DFT results

Formula, Space group, System, Method, Remark, Result, observed
Cs2LiCrH6, P-3m1, spins ferromagnetic, HSE06 hybrid DFT, -, maximum atom-resolved spin moment 2.119 Bohr magnetons, -
AuCl3, P2_1/c, -, rev-vdW-DF2, -, atomic volume 26.3 A^3/atom, volume = 26.81 Å³/atom (diffraction)
Al4BAs3Sb2, Cm, -, DFT (PBEsol), without LO-TO splitting, top zone-centre optical mode 577 1/cm, -
Na2SiMoN4, I-4, +4.5% biaxial strain in the (001) plane, vdW-DF-C09, -, directional harmonic mean hole mass ⟨1/mh*⟩⁻¹ 1.675 m₀; energy relative to the unstrained structure 17.58 meV per atom; average in-plane stress (tensile positive) 4.550 GPa, -
TiTa4Mn5, P4/mmm, -, PET-OMat-S (machine-learned potential), -, formation energy per atom -0.30 eV/atom, -
CuAuBi2Te6, Cm, -, HSE06 hybrid DFT, -, calculated smallest direct gap 0.697 eV, -
Cu2B2SSe3, Pc, -, MACE-MPA-0+D3(BJ) (machine-learned potential), -, compression modulus 102 GPa, -
Gd15GaAl4, R3, -, PBE+U, -, formation energy per atom -0.15 eV/atom, -
In3PAs2, P-3m1, -, r2SCAN meta-GGA, -, lattice constant a 3.965 Å; c-axis length 9.792 Å; crystal density 6.542 g cm⁻³; average nearest-neighbour interatomic distance 2.793 Å, -
Pt2Ag5Au5, Pmmm, -, DFT (PBEsol), -, DOS within ~0.4 eV of EF 0.383 states/eV per atom, -
ZrNbSnS6, Cm, -, HSE06+D3(BJ), -, DOS within ~0.2 eV of EF 0.193 states/eV per atom, -
LaO3, Cmcm, -, DFT (PBEsol), -, DOS within ~0.2 eV of EF 0.212 states/eV per atom, -